Calculated properties

rhombohedral S₂W, [112̄0]–[11̄00] shear strain: +2.4% by GFN1-xTB (tight binding) (remark: without LO-TO splitting) -> top optical phonon 445 cm⁻¹ [measured: S2W (P63/mmc): highest zone-centre phonon = 438 cm⁻¹ (at 300 K, by infrared reflectance, on a pressed pellet)]
hcp Rh by MN15-L -> density of states within about 0.2 eV of the Fermi level 1.653 states/eV per atom